First-principles data

compound & symmetry & expt. & method & volume [Å³/atom] \\
\hline
fluorite-type copper dialuminide & Fm$\bar{3}$m, no. 225 & CuAl2 (I4/mcm): volume 14.96 Å³/atom (diffraction) & r2SCAN & 15.7 \\
Na$_2$Se (disodium selenide) & Pnma, no. 62 & Na2Se (Fm-3m): volume 26.31 Å³/atom (diffraction) & r2SCAN & 23.8 \\